r2SCAN+D3(BJ) run on C18H14N2S4 in P21/c, +0.5% biaxial strain in the (100) plane finished: cell volume per atom = 11.0 Å3/atom; vs lab value: unstrained C18H14N2S4 (P21/c): volume = 11.28 Å³/atom (295 K, diffraction)